Compound  Space group  Theory  Remark  Formation energy [eV atom⁻¹]  observed
Ca2Nb2O7  Cmc21  r2SCAN meta-GGA  -  -3.2  Ca2Nb2O7 (P21): formation enthalpy -3346 kJ/mol (298.15 K)
monoclinic Ge1 Se6 Si1 Sn2  #4  r2SCAN+rVV10  -  -0.4  -
orthorhombic Ga1 N3 Sc2  #63  DFT-LDA  doubtful: it includes the strain energy of another functional's geometry  -1.6  -
gamma-CuBr  #216  SOGGA  -  -0.3  formation enthalpy -104.6 kJ/mol (298 K)
AgI3  R-3m  r2SCAN meta-GGA  -  -0.3  -
half-Heusler TiRhSb  F-43m  HSE06 hybrid DFT  doubtful: it includes the strain energy of another functional's geometry  -1.1  -
orthorhombic Ag1 Al2 Ba1 Si1  #44  GGA-PBEsol  -  -0.3  -
Nb3C2  P-3m1  HSE06 hybrid DFT  -  -0.6  -